{"formula": "monoclinic Li₂Mn₂BiO₆", "sg": "C2/m, no. 12", "xc": "r²SCAN", "largest spin moment on one atom [μB]": 3.670}
{"formula": "monoclinic NaLiNi₂O₄", "sg": "P2/m, no. 10", "xc": "GGA-PBE", "mean distance from the Ni site to its 6 nearest neighbours [Å]": 1.991}
{"formula": "rhombohedral B₂NP", "sg": "R3m, no. 160", "xc": "LDA", "bulk modulus [GPa]": 231}
{"formula": "tetragonal Hg₃S₂Te", "sg": "I4̄m2, no. 119", "xc": "Stillinger-Weber (force field)", "lowest optical phonon at the zone centre (negative if imaginary) [cm⁻¹]": 51.97}
{"formula": "tetragonal HfNi₂Si₂", "sg": "I4/mmm, no. 139", "case": "under biaxial strain of -0.8% in the (001) plane", "xc": "PET-OMat-S (machine-learned potential)", "volume [Å³ per atom]": 13}
{"formula": "Hg5STe4", "sg": "R3m", "xc": "Stillinger-Weber (force field)", "bulk modulus [GPa]": 46}
{"formula": "rhombohedral Li₃Ag₃Sn₂", "sg": "R3m, no. 160", "case": "uniaxial strain ∥ [11̄00]: -0.5%", "xc": "CHGNet 0.3.0 (machine-learned potential)", "volume [Å³ per atom]": 19}
{"formula": "SnGe3", "sg": "P-6m2", "case": "+1% biaxial strain in the (0001) plane", "xc": "GGA-PBEsol", "energy relative to the unstrained cell [meV/atom]": 1.819, "mean in-plane stress, positive in tension [GPa]": 1.258}
{"formula": "monoclinic TiNbCN", "sg": "Cm, no. 8", "case": "under biaxial strain of +1.5% in the (001) plane", "xc": "GGA-PBE", "density of states within about 0.4 eV of the Fermi level [states/eV per atom]": 0.355}
{"formula": "monoclinic Ta₂NbPO₁₀", "sg": "Pm, no. 6", "xc": "GGA-PBE", "formation energy [eV per atom]": -2.4}
{"formula": "cubic cesium lead bromide", "sg": "Pm3̄m, no. 221", "case": "under 4.5 GPa pressure", "measured": "CsPbBr3 (Pm-3m) at ambient pressure: volume = 40.45 Å³/atom (diffraction)", "xc": "GGA-PBEsol", "volume [Å³ per atom]": 35}
{"formula": "orthorhombic NbWGeSi₃", "sg": "Amm2, no. 38", "case": "under biaxial strain of +1.2% in the (100) plane", "xc": "GGA-PBEsol", "longest distance from Nb to its first shell of neighbours [Å]": 2.728, "strain normal to the (100) plane [%]": -0.354}